Li3TlSe3 (Pm-3m)
functional: PET-MAD-S 1.6 (machine-learned potential)
bulk modulus: 38 GPa

Pd, (110)-oriented slab, approx. thickness 8 Å, Cu instead of the outermost Pd
functional: PBE
mean distance to the nearest neighbour: 2.578 Å
height between the outermost atoms: 6.468 Å
distance from a replaced site to the nearest atom of the rest of the film: 2.551 Å

(100) AgAl<sub>5</sub> surface (C2/m, no. 12), thickness t = 7.0 Å
functional: optB86b-vdW
density of states within about 0.2 eV of the Fermi level: 0.490 states/eV per atom

ordered In<sub>0.5</sub>Ga<sub>0.25</sub>Al<sub>0.25</sub>N (Cm, no. 8)
functional: PBEsol
volume: 13.3 Å³/atom

ordered W<sub>0.75</sub>Mo<sub>0.25</sub>S<sub>1.25</sub>Se<sub>0.75</sub> (P3m1, no. 156), point defect Cl<sub>Se</sub> (site 1 of 3), sublattice concentration 1/9
functional: PBE+D3(BJ)
remark: doubtful
net spin moment of the cell: 0.187 μB
largest spin moment on one atom: 0.029 μB

AuCdSn<sub>2</sub> (P-3m1, no. 164), neutral point defect H<sub>i</sub>, supercell of 36 atoms
functional: LDA
remark: doubtful: the k-mesh, or the interpolation on it, may be too coarse
density of states within about 0.4 eV of the Fermi level: 0.350 states/eV per atom

HfZr2TiSi4 (Pm), neutral Zr-on-Ti antisite, 32-atom cell
functional: r2SCAN
density of states within about 0.4 eV of the Fermi level: 0.298 states/eV per atom

Zr<sub>4</sub>Co<sub>7</sub>Si<sub>6</sub> (Im-3m, no. 229), neutral point defect Vac<sub>Zr</sub>, supercell of 34 atoms
functional: PBEsol
density of states within about 0.4 eV of the Fermi level: 0.499 states/eV per atom

NbMoS<sub>4</sub> (Pmma, no. 51), neutral point defect Vac<sub>Nb</sub>, pure-element reservoirs, 24-atom supercell
functional: optB88-vdW
remark: doubtful: it includes the strain energy of another functional's geometry
formation energy: 6.19 eV

InScGaAlO<sub>6</sub> (R3, no. 146)
functional: LDA
elastic Debye temperature: 625.8 K

ordered RuGe<sub>0.5</sub>Si<sub>0.5</sub> (P4/mmm, no. 123), point defect Ga<sub>Ge</sub>, sublattice concentration 1/8
functional: PET-MAD-S 1.6 (machine-learned potential)
substitution energy: -0.73 eV

Pd3PtTe4 (P-3m1), (10-10) surface, 10.8 Å film
functional: LDA
remark: doubtful: it includes the strain energy of another functional's geometry
surface energy: 0.66 J/m2

HfWN2 (P-6m2)
functional: PBEsol
volume: 10.6 Å³/atom

Fe<sub>7</sub>Ru (P-6m2, no. 187), point defect Cu<sub>Fe</sub> (site 3 of 3), sublattice concentration 1/21
functional: PBEsol
remark: doubtful: it relaxed to a cell whose proportions differ from the given one's by over 8%
substitution energy: 0.94 eV

ilmenite CdTiO<sub>3</sub>
functional: LDA
formation energy: -2.55 eV/atom
lab value: formation enthalpy = -1231 kJ/mol (298 K, Barin's thermochemical tables)

(10-10) RuIr<sub>2</sub>NiAl<sub>4</sub> surface (R-3m, no. 166), thickness t = 6.0 Å
functional: PBE
computed band gap: 0.00 eV